Q: What does DFT (r2SCAN) give for MgLaAg2Zn2 in P-3m1?
A: The unit-cell parameter a is 4.533 Å, the c is 7.054 Å, the ρ$_{calc}$ is 6.744 g/cm³ and the mean nearest-neighbour distance is 2.791 Å.

Q: What does DFT (r2SCAN) give for InAl$_{2}$NP$_{2}$ in Imm2, #44 (under 4 GPa)?
A: The unit-cell parameter a is 3.722 Å, the lattice parameter b is 10.94 Å, the c is 5.191 Å, the ρ$_{calc}$ is 3.844 g/cm³, the mean nearest-neighbour distance is 2.075 Å and the shortest In–X distance (X in the first shell) is 2.229 Å.

Q: What does hybrid DFT (HSE06) give for Cs$_{2}$K$_{2}$BeAs$_{2}$ in R-3m, #166?
A: The unit-cell parameter a is 5.836 Å, the c is 28.13 Å, the ρ$_{calc}$ is 3.019 g/cm³, the mean nearest-neighbour distance is 2.941 Å and the mean bond length at the Cs site for 10-fold coordination is 3.958 Å.

Q: What does DFT-PBEsol give for zinc-blende ZnS in F-43m?
A: The unit-cell parameter a is 5.359 Å, the ρ$_{calc}$ is 4.206 g/cm³ and the mean nearest-neighbour distance is 2.320 Å.
Experimentally, ZnS (F-43m) has a = 5.405 Å (zincblende) and a density of 4.08 g/cm³ (zincblende, theoretical (fully dense)).

Task: estimate the hybrid DFT (HSE06) result for InGaPAs in R3m (-3% biaxial strain in the (0001) plane).
Answer: unit-cell parameter a 3.969 Å, c 40.90 Å, ρ$_{calc}$ 5.186 g/cm³, mean nearest-neighbour distance 2.435 Å, shortest Ga–X distance (X in the first shell) 2.359 Å and longest Ga–neighbour distance in the first coordination sphere 2.441 Å

Task: estimate the DFT (r2SCAN) result for RbK4CuO2Se in P4/mmm.
Answer: unit-cell parameter a 5.266 Å, c 9.061 Å, ρ$_{calc}$ 2.751 g/cm³ and mean nearest-neighbour distance 2.475 Å

Task: estimate the DFT (r2SCAN) result for SrCaNI in P-6m2.
Answer: unit-cell parameter a 3.913 Å, c 15.05 Å, ρ$_{calc}$ 4.472 g/cm³ and mean nearest-neighbour distance 2.774 Å

Task: estimate the DFT (r2SCAN) result for Hg$_{2}$Zn$_{3}$S$_{3}$Te$_{2}$ in R3m, #160.
Answer: unit-cell parameter a 4.139 Å, c 51.56 Å, ρ$_{calc}$ 6.178 g/cm³ and mean nearest-neighbour distance 2.452 Å

Task: estimate the DFT (r2SCAN) result for Rb3NbSeTe3 in R3m (+2.4% biaxial strain in the (0001) plane).
Answer: unit-cell parameter a 12.92 Å, c 7.225 Å, ρ$_{calc}$ 3.870 g/cm³, mean nearest-neighbour distance 2.875 Å, shortest Se–X distance (X in the first shell) 2.369 Å and longest Se–neighbour distance in the first coordination sphere 2.369 Å

Task: estimate the DFT (r2SCAN) result for SrMgZnGa$_{2}$ in I-4m2, #119 (under 2 GPa).
Answer: unit-cell parameter a 4.344 Å, c 11.19 Å, ρ$_{calc}$ 4.982 g/cm³, mean nearest-neighbour distance 2.732 Å, shortest Sr–X distance (X in the first shell) 3.317 Å and longest Sr–neighbour distance in the first coordination sphere 3.541 Å

Q: What does DFT (r2SCAN) give for Ba2MgCd3Ge4 in C222 (+0.5% biaxial strain in the (001) plane)?
A: The unit-cell parameter a is 6.670 Å, the lattice parameter b is 11.36 Å, the c is 6.618 Å, the ρ$_{calc}$ is 6.136 g/cm³, the mean nearest-neighbour distance is 2.867 Å and the shortest Mg–X distance (X in the first shell) is 2.771 Å.

Q: What does DFT (r2SCAN) give for Li$_{2}$BeSiTe$_{4}$ in I-4, #82 (under 2 GPa)?
A: The unit-cell parameter a is 6.191 Å, the c is 10.90 Å, the ρ$_{calc}$ is 4.463 g/cm³, the mean nearest-neighbour distance is 2.503 Å, the shortest Li–X distance (X in the first shell) is 2.681 Å and the longest Li–neighbour distance in the first coordination sphere is 2.723 Å.

Task: estimate the DFT (r2SCAN) result for GaPOS3 in P1 (-1.2% uniaxial strain along [001]).
Answer: unit-cell parameter a 5.248 Å, lattice parameter b 5.621 Å, c 5.611 Å, ρ$_{calc}$ 2.816 g/cm³, mean nearest-neighbour distance 1.855 Å and shortest S–X distance (X in the first shell) 2.041 Å

Task: estimate the DFT (r2SCAN) result for Ca$_{2}$CuO$_{3}$ (dicalcium cuprate) in Immm, #71.
Answer: unit-cell parameter a 3.248 Å, lattice parameter b 3.784 Å, c 12.10 Å, ρ$_{calc}$ 4.281 g/cm³, mean nearest-neighbour distance 2.046 Å and shortest O–X distance (X in the first shell) 1.892 Å
Experiment gives it a = 3.259, b = 3.779, c = 12.239 Å (diffraction, on the paper's own axes) and a density of 4.21 g/cm³ (single crystal, X-ray density).

Task: estimate the DFT-PBEsol result for AgCuAl$_{2}$ in Pmmm, #47.
Answer: unit-cell parameter a 2.765 Å, lattice parameter b 2.877 Å, c 7.380 Å, ρ$_{calc}$ 6.377 g/cm³ and mean nearest-neighbour distance 2.633 Å

Q: What does DFT (r2SCAN) give for Cd$_{3}$Ga$_{3}$Sb$_{3}$SeS$_{2}$ in Cm, #8?
A: The unit-cell parameter a is 7.416 Å, the lattice parameter b is 12.85 Å, the c is 7.403 Å, the ρ$_{calc}$ is 5.269 g/cm³, the mean nearest-neighbour distance is 2.497 Å and the cell angle beta (conventional cell) is 109.5 °.

Q: What does DFT (r2SCAN) give for cubic K2LiAlF6 in Fm-3m?
A: The unit-cell parameter a is 7.797 Å, the ρ$_{calc}$ is 3.168 g/cm³ and the mean nearest-neighbour distance is 2.034 Å.
In the lab, it shows a = 7.865 Å (cubic elpasolite, high-pressure form). In the lab, K2LiAlF6 (high-temperature form, P3m1) shows a density of 2.998 g/cm³ (single crystal, X-ray density, X-ray diffraction).

Q: What does DFT (r2SCAN) give for La$_{2}$PtCu in Amm2, #38 ((100) plane strained biaxially by -2.4%)?
A: The unit-cell parameter a is 4.700 Å, the lattice parameter b is 3.922 Å, the c is 10.78 Å, the ρ$_{calc}$ is 8.964 g/cm³, the mean nearest-neighbour distance is 2.952 Å and the shortest Cu–X distance (X in the first shell) is 2.881 Å.

Task: estimate the DFT (r2SCAN) result for Mg$_{5}$SSe$_{4}$ in Immm, #71.
Answer: unit-cell parameter a 3.824 Å, lattice parameter b 5.413 Å, c 19.14 Å, ρ$_{calc}$ 3.936 g/cm³, mean nearest-neighbour distance 2.680 Å and shortest S–X distance (X in the first shell) 2.631 Å

Task: estimate the DFT (r2SCAN) result for Mg2ZnO3 in Cc (-2.4% biaxial strain in the (001) plane).
Answer: unit-cell parameter a 5.447 Å, lattice parameter b 9.423 Å, c 5.656 Å, ρ$_{calc}$ 3.918 g/cm³, mean nearest-neighbour distance 1.946 Å and shortest Zn–X distance (X in the first shell) 1.960 Å

Task: estimate the DFT (r2SCAN) result for Ca$_{6}$ZrSe$_{8}$ in Fm-3m, #225 (under 1 GPa).
Answer: unit-cell parameter a 11.70 Å, ρ$_{calc}$ 3.999 g/cm³, mean nearest-neighbour distance 2.833 Å, shortest Zr–X distance (X in the first shell) 2.730 Å, longest Zr–neighbour distance in the first coordination sphere 2.730 Å and change in cell volume -2.059 %

Q: What does DFT (r2SCAN) give for CsZnP in P-6m2, #187?
A: The unit-cell parameter a is 4.095 Å, the c is 5.836 Å, the ρ$_{calc}$ is 4.492 g/cm³ and the mean nearest-neighbour distance is 2.828 Å.

Q: What does DFT-PBEsol give for MnHgSeTe in Cm, #8?
A: The unit-cell parameter a is 7.406 Å, the lattice parameter b is 4.361 Å, the c is 14.22 Å, the ρ$_{calc}$ is 6.683 g/cm³, the mean nearest-neighbour distance is 2.587 Å and the cell angle beta (conventional cell) is 90.74 °.

Q: What does DFT (r2SCAN) give for MnIrCoGe in F-43m, #216 (under 6 GPa)?
A: The unit-cell parameter a is 5.872 Å, the ρ$_{calc}$ is 12.42 g/cm³, the mean nearest-neighbour distance is 2.543 Å, the shortest Co–X distance (X in the first shell) is 2.543 Å, the longest Co–neighbour distance in the first coordination sphere is 2.543 Å and the change in cell volume is -2.588 %.

Task: estimate the r2SCAN+rVV10 result for TiSe$_{2}$ (titanium(IV) selenide) in R-3m, #166.
Answer: unit-cell parameter a 3.538 Å, c 18.85 Å, ρ$_{calc}$ 5.017 g/cm³ and mean nearest-neighbour distance 2.550 Å
Experimentally, TiSe2 (hexagonal, P-3m1) has a density of 5.26 g/cm³.

Q: What does DFT (r2SCAN) give for Ca$_{4}$AuCu in I422, #97 ((001) plane strained biaxially by -2%)?
A: The unit-cell parameter a is 7.086 Å, the c is 6.755 Å, the ρ$_{calc}$ is 4.120 g/cm³, the mean nearest-neighbour distance is 3.095 Å, the shortest Cu–X distance (X in the first shell) is 3.095 Å and the longest Cu–neighbour distance in the first coordination sphere is 3.378 Å.

Task: estimate the r2SCAN+D3(BJ) result for N$_{2}$S$_{3}$O$_{2}$ in C2/c, #15 (under 8 GPa).
Answer: unit-cell parameter a 15.28 Å, lattice parameter b 4.186 Å, c 5.737 Å, ρ$_{calc}$ 2.859 g/cm³, mean nearest-neighbour distance 1.512 Å and shortest S–X distance (X in the first shell) 1.472 Å
Experiment gives N2S3O2 (C2/c) a = 16.329, b = 4.518 Å (X-ray structure determination, on the paper's own axes).

Task: estimate the DFT-PBEsol result for LaNiO4 in P-1.
Answer: unit-cell parameter a 3.905 Å, lattice parameter b 3.941 Å, c 5.828 Å, ρ$_{calc}$ 5.668 g/cm³ and mean nearest-neighbour distance 1.776 Å

Task: estimate the r2SCAN+D3(BJ) result for In$_{4}$SeS$_{3}$ in Cm, #8 ((100) plane strained biaxially by +1%).
Answer: unit-cell parameter a 16.52 Å, lattice parameter b 3.955 Å, c 6.844 Å, ρ$_{calc}$ 4.756 g/cm³, mean nearest-neighbour distance 2.548 Å and shortest S–X distance (X in the first shell) 2.528 Å

Task: estimate the DFT (r2SCAN) result for In$_{3}$GaAs$_{3}$Sb in Pm, #6 (uniaxially strained by +0.75% along [001]).
Answer: unit-cell parameter a 7.500 Å, lattice parameter b 4.305 Å, c 7.571 Å, ρ$_{calc}$ 5.491 g/cm³, mean nearest-neighbour distance 2.590 Å and shortest Sb–X distance (X in the first shell) 2.649 Å

Q: What does DFT (r2SCAN) give for rhombohedral perovskite LaCuO$_{3}$ (uniaxially strained by -2.4% along [0001])?
A: The unit-cell parameter a is 5.531 Å, the c is 12.86 Å, the ρ$_{calc}$ is 7.324 g/cm³, the mean nearest-neighbour distance is 2.051 Å, the shortest Cu–X distance (X in the first shell) is 1.944 Å and the longest Cu–neighbour distance in the first coordination sphere is 1.944 Å.
In experiments on unstrained LaCuO3 (R-3c), a = 5.499, c = 13.217 Å (diffraction).

Q: What does hybrid DFT (HSE06) give for β-copper tetraiodomercurate in I-42m, #121?
A: The unit-cell parameter a is 6.177 Å, the c is 12.62 Å, the ρ$_{calc}$ is 5.761 g/cm³ and the mean nearest-neighbour distance is 2.672 Å.
As measured, it has a = 6.078, c = 12.254 Å (β) and a density of 6.116 g/cm³ (tetragonal (red)).